First-principles data

[DFT (LDA)] CGeSiSn [Pmm2], (1 0 0) surface, slab thickness = 16.2 Å (remark: doubtful: it includes the strain energy of another functional's geometry): surface energy σ = 0.7 J/m2
[r2SCAN+SOC] Cr3Si-type Nb₃Pt, Ca substitutional on Pt, site fraction 1/8: D(E) averaged from about 0.4 eV below to about 0.4 eV above EF = 0.983 states/eV per atom
[DFT (r2SCAN)] Ba2H3I [P-3m1], (11-20) surface, 4.4 Å film: ionization energy = 4.7 eV
[DFT (PBEsol)] C38-type AlGeMn, (1 0 0) surface, slab thickness = 5.8 Å: D(E) averaged from about 0.2 eV below to about 0.2 eV above EF = 0.797 states/eV per atom, spin polarisation in the vicinity of the Fermi level = -22.41 %, largest local spin magnetic moment μ_spin = 2.416 μB
[hybrid DFT (HSE06)] NiYZn₃ [P2₁/m], (0 1 0) surface, slab thickness = 6.0 Å (remark: doubtful: it includes the strain energy of another functional's geometry): surface energy σ = 1.2 J/m2
[v2-sregTM] Hf₄NiSi [P4/mcc], neutral antisite Si on the Ni sublattice, 24 atoms per supercell: D(E) averaged from about 0.4 eV below to about 0.4 eV above EF = 0.858 states/eV per atom
[GAM] monoclinic InVO4 [C2/m], P substituting for O (site 1 of 5), 1 in 32: net spin magnetic moment per cell = 1 μB, largest local spin magnetic moment μ_spin = 0.310 μB
[r2SCAN+D3(BJ)] HfTa₂Te₆ [C2/m]: mean atomic volume = 28 A^3/atom
[MACE-MPA-0 (machine-learned potential)] six-layer hexagonal BaO₃Ru, Cu substitutional on Ru (site 2 of 2), site fraction 1/6: substitutional energy = 0.8 eV
[hybrid DFT (HSE06)] PtSi [I4/mcm], (1 0 1) surface, slab thickness = 8.0 Å: D(E) averaged from about 0.2 eV below to about 0.2 eV above EF = 0.353 states/eV per atom
[r2SCAN+rVV10] BaBi₂O₆ [Fddd], (0 1 0) surface, slab thickness = 4.0 Å: surface energy σ = 0.8 J/m2
[hybrid DFT (HSE06)] CaGePt [P31m], Sn substitutional on Ge, site fraction 1/9: D(E) averaged from about 0.4 eV below to about 0.4 eV above EF = 0.342 states/eV per atom
[DFT (LDA)] Hf2RhAl3 [R-3m], neutral Al-on-Rh antisite, 24-atom cell, from the pure elements (remark: doubtful: it includes the strain energy of another functional's geometry): defect formation energy = 1.2 eV
[DFT (PBEsol)] In₂SSe [Pmn2₁], (1 0 0) surface, slab thickness = 10.1 Å: surface energy σ = 0.5 J/m2
[HSE06@PBE] SrSO3 [P21/m], (010) surface, 5.3 Å film: calculated minimum vertical band gap = 5.973 eV
[DFT (PBEsol)] Si₂Zr [Cmcm], Sc substitutional on Zr, 10% Sc doping: D(E) averaged from about 0.4 eV below to about 0.4 eV above EF = 0.230 states/eV per atom
[DFT (r2SCAN)] Cs₂O₃Zr [Cmcm], Sc substitutional on Zr, site fraction 1/6: calculated largest energy gap near the Fermi level = 4.153 eV, calculated energy separation between the highest filled and lowest empty states = 0.223 eV
[DFT (r2SCAN)] RhZn₈ [I4/mmm], (1 0 0) surface, slab thickness = 8.2 Å (remark: doubtful): D(E) averaged from about 0.2 eV below to about 0.2 eV above EF = 0.310 states/eV per atom
[DFT (PBEsol)] In5NP3As [Cm], (010) surface, 4.0 Å film: surface energy σ = 0.5 J/m2
[DFT (r2SCAN)] Ti4TaW13 [Cm], middle pair (remark: doubtful: the reference from which the result counts may be unsound): pair binding energy (negative = bound) = 0.047 eV
[hybrid DFT (HSE06)] BiGeTe₂Y₄ [P2/m]: formation energy per atom = -1.4 eV atom⁻¹
[DFT (r2SCAN)] BaCu2O2 [I41/amd]: unit cell dimension a = 5.725 angstrom, c lattice constant = 10.06 angstrom [experimental value: a = 5.722, c = 10.064 Å (diffraction)]
[DFT (r2SCAN)] Al₄Cu₂Ir [Cmmm], Ag substitutional on Cu, 25% Ag doping: D(E) averaged from about 0.4 eV below to about 0.4 eV above EF = 0.215 states/eV per atom
[optPBE-vdW] KSe₂V [P6₃/mmc], (112̄0) surface, slab thickness = 3.5 Å: largest local spin magnetic moment μ_spin = 1.940 μB
[hybrid DFT (HSE06)] Ga₄Rh [P4̄2₁c], (0 0 1) surface, slab thickness = 9.7 Å (remark: doubtful): D(E) averaged from about 0.2 eV below to about 0.2 eV above EF = 0.193 states/eV per atom
[r2SCAN+rVV10] GaIn₂N₅Sc₂ [Immm]: calculated largest energy gap near the Fermi level = 1.394 eV, calculated energy separation between the highest filled and lowest empty states = 1.394 eV
[DFT (r2SCAN)] Ta3Nb2C5 [Immm]: formation energy per atom = -0.7 eV atom⁻¹
[AM05] HfO₄Ti [Pnc2]: calculated largest energy gap near the Fermi level = 3.197 eV, calculated energy separation between the highest filled and lowest empty states = 3.197 eV [experimental value: HfO4Ti (orthorhombic, Pbcn): optical gap 3.42 eV (film, annealed, indirect allowed transition, XPS Hf:Ti 0.38:0.62, optical absorption)]
[OFR2] C11b Ge₂Mo, Pb substitutional on Ge, site fraction 1/18 (remark: doubtful: it includes the strain energy of another functional's geometry): substitutional energy = 2.0 eV
[DFT (r2SCAN)] cubic La₂O₃, Pb substitutional on La (site 1 of 2), site fraction 1/16: net spin magnetic moment per cell = 1 μB, largest local spin magnetic moment μ_spin = 0.221 μB
[DFT (r2SCAN)] H₂PdZr₂, (100) thin film, t ≈ 8 Å, outermost H atoms replaced with Br: WF = 3.7 eV
[DFT (PBEsol)] SnGe5 [Cmc21], (110) surface, 12.3 Å film, hydrogen-capped: electron affinity (EA) = 3.6 eV